DFT results

Crystal, Space group, System, Method, Remark, Result, expt.
Cd6MgSeTe6, Cm, "In substituting for Cd (site 4 of 6), 16.7% In", PBEsol, -, calculated E_gap (HOMO-LUMO) 0.000 eV, -
ordered PtS₀.₅SeTe₀.₅, No. 156, "neutral vacant platinum site (next to 6 Se), 24-atom simulation cell, with respect to the elemental phases", PET-OMat-S (machine-learned potential), doubtful: it includes the strain energy of another functional's geometry, E_f 2.58 eV, -
NiCuAl₃, No. 156, -, EAM (force field), -, VRH shear modulus G 10.75 GPa; E_Hill 30.97 GPa; elastic constant C11 104.9 GPa; elastic constant C12 98.55 GPa; elastic constant C13 64.29 GPa; elastic constant C33 125.6 GPa, -
MoSeTe, No. 164, "atomically thin sheet, 3-layer stack", HSE06@PBE, -, calculated Eg (direct) 1.850 eV, -
CoNi2Al3, Cmmm, "(010) surface, 18.4 Å film", PBE, -, net magnetic moment μ 0.02 μB per atom, -
Tl₂ZnI₃Cl, No. 4, -, SCAN, doubtful: it includes the strain energy of another functional's geometry, formation energy -0.92 eV/atom, -
Li4MgHg2Ge, R3m, "neutral Li vacancy (next to 3 Ge, 4 Hg, 4 Li and 3 Mg), 32-atom cell", r2SCAN+D3(BJ), -, average DOS within approximately ±0.4 eV of the Fermi level 0.242 states/eV per atom, -
VW₂Si₆, No. 12, "(010)-oriented surface, t_film = 6.7 Å", r2SCAN+SOC, -, electron work function 4.27 eV, -
TiO₂, No. 180, "(10-11)-oriented surface, t_film = 3.9 Å", PBEsol, -, calculated Eg (direct) 2.713 eV, "bulk TiO2 (anatase, I41/amd): smallest direct gap = 3.5 eV"
zinc blende InSb, No. 216, "neutral vacant indium site, 32-atom host supercell, Sb-rich regime", MACE-MPA-0+D3(BJ) (machine-learned potential), -, E_f 1.01 eV, -
ordered Mg₀.₂Zn₀.₈O, No. 82, "(100)-oriented surface, t_film = 7.2 Å", r²SCAN, -, electron affinity (EA) 4.47 eV, "Mg0.2Zn0.8O (P63mc): electron affinity = 3.7 eV (film, UPS and UV-vis Tauc gap)"
ordered Mg₀.₂₅Zn₀.₇₅O, No. 25, "nitrogen at the oxygen position (next to 2 Mg and 2 Zn), 25% N-doped", LDA+U, doubtful, total magnetization of the cell 0.001 μB; largest atomic spin magnetic moment 0.000 μB, -
Sn, No. 63, -, optB88-vdW, -, calculated band gap 0.00 eV, "Sn (α): band gap = 0.0 eV (300 K, direct)"
RuGe, Pm-3m, "Pt substituting for Ru, 1 in 16", PET-OMat-S (machine-learned potential), -, substitutional energy 0.49 eV, -
SrLaI₄, No. 15, "(001)-oriented surface, t_film = 6.2 Å", PBEsol, -, valence band maximum below the vacuum level 2.98 eV, -
Se2S, C2, -, PBE+D3(BJ), -, density 4.468 g/cm³; average nearest-neighbor distance 2.274 Å; unit cell dimension a 6.857 Å; c lattice constant 4.909 Å; angle between the a and c axes of the conventional cell 91.14 deg; average distance d_avg from Se to the 2 nearest atoms 2.355 Å, -
As₄P₃I₃, No. 8, "atomically thin sheet, 2-layer stack", HSEsol, "doubtful: the step to a band edge, which was taken from another method's bands, may not hold here", valence band maximum below the vacuum level 5.67 eV, -
In2Al2P3As, Pmm2, -, LDA, -, mean atomic volume 22.9 A^3/atom, -
ordered BaSi₀.₂₅Ge₀.₇₅O₃, No. 1, -, rigid-ion Morse (force field), -, transverse sound velocity vt of the polycrystalline aggregate 1.945 km s⁻¹; Debye temperature from elastic constants 249.3 K, -
GeMoO₃, -, atomically thin sheet, rVV10, -, electron work function 4.88 eV, -
MnCu₂, No. 164, "(0001)-oriented surface, t_film = 18.7 Å", MACE-MPA-0 (machine-learned potential), -, γ_surf 1.35 J m⁻², -
NbW3S8, Cm, "sheet, 1 layer", rev-vdW-DF2, -, electron work function 5.97 eV, -
zinc blende GaN, No. 216, "(110)-oriented surface, t_film = 9.7 Å", r²SCAN, -, electron affinity (EA) 4.20 eV, "GaN (wurtzite, P63mc): electron affinity = 4.1 eV (298 K)"
Th₂Ag, -, "slab model of the (101) surface, thickness ~9 Å, Zn replacing the outermost Ag atoms", PBEsol, -, calculated band gap 0.00 eV, -
ordered FeNiTlTe₁.₅S₀.₅, No. 5, -, PBEsol, not the ground state, "average DOS within approximately ±0.4 eV of the Fermi level 0.854 states/eV per atom; spin polarization near EF -6.73 %; largest atomic spin magnetic moment 1.977 μB; energy of mixing ΔE_mix (reference states: FeNiTlS₂ and FeNiTlTe₂, both in space group I-4m2) 9.928 meV atom⁻¹", -
Ga₂AlSb₃, No. 156, "(11-20)-oriented surface, t_film = 8.8 Å", r²SCAN, -, average nearest-neighbor distance 2.649 Å; extent of the slab's atomic coordinates along the surface normal 7.155 Å; minimum interatomic distance 2.632 Å, -
InAlS3, R32, "Ge substituting for Al, 1 in 6", PBE, doubtful: it includes the strain energy of another functional's geometry, substitutional energy 2.50 eV, -
VTaO₄, No. 119, -, PBE, doubtful: it includes the strain energy of another functional's geometry, formation energy -2.64 eV/atom, -
Zr₃C₂, No. 167, "(0001)-oriented surface, t_film = 10.7 Å", PBEsol, -, γ_surf 1.18 J m⁻², -
ordered Ge₀.₅Si₀.₅O₂, No. 20, "(110)-oriented surface, t_film = 10.2 Å", HSE06@PBE, -, calculated band gap 5.81 eV, -
C49 TiSi₂, No. 63, "(001)-oriented surface, t_film = 7.1 Å", PBEsol, -, γ_surf 1.88 J m⁻², -
ordered Sn₀.₅Ge₀.₂₅Si₀.₂₅O₂, No. 3, "aluminum at the germanium position, 1 out of 4", r2SCAN+D3(BJ), -, total magnetization of the cell 1 μB; largest atomic spin magnetic moment 0.104 μB, -